1. MgTiPd2 (space group Fm-3m): SevenNet-0 (machine-learned potential) lowest zone-center optical phonon frequency (negative if imaginary) 34.87 1/cm
2. Ge3Sn3C2 (space group Pmm2): HISS D(E) averaged from about 0.2 eV below to about 0.2 eV above EF 0.154 states/eV per atom
3. ε-Ag3Sn (space group Pmmn), (001) in-plane biaxial strain of -2%: DFT-PBEsol D(E) averaged from about 0.2 eV below to about 0.2 eV above EF 0.280 states/eV per atom, strain energy 5.772 meV per atom, average in-plane normal stress (+ tensile, − compressive) -2.463 GPa
4. Cs4AuHCl2 (space group P2/m), uniaxial strain ∥ [010]: +1.5%: DD-RSH-CAM theoretical minimum vertical band gap 4.959 eV
5. Nb4PdIn (space group P2/m): DFT-r2SCAN D(E) averaged from about 0.4 eV below to about 0.4 eV above EF 0.655 states/eV per atom
6. V5Ni (space group Cmmm), under 4.5 GPa pressure: HISS cell volume per atom 12.2 Å³ per atom
7. B2NP (space group I-42d): DFT-r2SCAN cell volume per atom 8.6 Å³ per atom
8. half-Heusler HfPtGe: SCAN ΔHf -1.28 eV/atom
9. SrCa2LaNi (space group P4/mmm), -2.25% biaxial strain in the (100) plane: DFT-r2SCAN (remark: without LO-TO splitting) highest optical phonon frequency at Γ 205 1/cm
10. NbPtSi (space group P63mc): HSE12 D(E) averaged from about 0.2 eV below to about 0.2 eV above EF 0.451 states/eV per atom
11. Ta2W2Nb (space group I4mm): PET-OMAD-S (machine-learned potential) lowest zone-center optical phonon frequency (negative if imaginary) 78.84 1/cm
12. CdHg3Se3Te (space group R3m): Stillinger-Weber (force field) bulk modulus K 49 GPa
13. ZnN6 (space group P2_1/c), +1.5% equibiaxial strain in (100), other strain components zero: rVV10 lowest zone-center optical phonon frequency (negative if imaginary) 27.74 1/cm
14. In3AlP3Sb (space group R3m), cell parameters taken from In3AlAs3Sb: MACE-MPA-0 (machine-learned potential) lowest zone-center optical phonon frequency (negative if imaginary) 39.38 1/cm
15. La2AlSbTe6 (space group Cm): MACE-MPA-0+D3(BJ) (machine-learned potential) ΔHf -0.78 eV/atom
16. WTlOBr4 (space group C2/m), (100) in-plane biaxial strain of +1.6%: DFT (LDA) D(E) averaged from about 0.2 eV below to about 0.2 eV above EF 0.867 states/eV per atom
17. Ba2Nb2O7 (space group C2/m), -3% uniaxial strain along [010]: MACE-MPA-0 (machine-learned potential) cell volume per atom 21.0 Å³ per atom
18. MgCd5Se2Te4 (space group P3m1): DFT-r2SCAN lowest zone-center optical phonon frequency (negative if imaginary) 18.85 1/cm, directionally averaged lattice thermal conductivity κL at 300 K 3.874 W m-1 K-1, κph(300 K) perpendicular to the c axis 4.286 W m-1 K-1, mean phonon thermal conductivity κph at 300 K, excluding phonon-isotope scattering 3.930 W m-1 K-1
19. Sr2Pb4Te5S (space group C2/m): DFT-PBEsol average electron effective mass 0.19 m0
20. GeSbSe3 (space group R3m), cell parameters taken from GeSbTe3: HSE03+SOC D(E) averaged from about 0.2 eV below to about 0.2 eV above EF 0.886 states/eV per atom
21. L12 FePt3 (space group Pm-3m): DFT-r2SCAN (remark: not the ground state) cell length a 3.889 Å, calculated density 18.09 g/cm³, mean nearest-neighbour (NN) spacing 2.750 Å, min. Fe–1NN distance 2.750 Å, maximum first-shell bond length around iron 2.750 Å; vs measured: a = 3.864 Å (diffraction), density = 18.42 g/cm³ (isoferroplatinum, calculated from X-ray cell)
22. alpha-B, (0001) in-plane biaxial strain of -1.2%: MACE-MPA-0+D3(BJ) (machine-learned potential) strain energy 3.060 meV per atom, average in-plane normal stress (+ tensile, − compressive) -5.926 GPa
23. ordered Cs1.5Rb0.5Te (space group P-4m2), (001) in-plane biaxial strain of -0.75%: vdW-DF3-opt1 cell volume per atom 54.1 Å³ per atom
24. Ta2NbWAg2 (space group Cmmm): r2SCAN+SOC D(E) averaged from about 0.2 eV below to about 0.2 eV above EF 0.588 states/eV per atom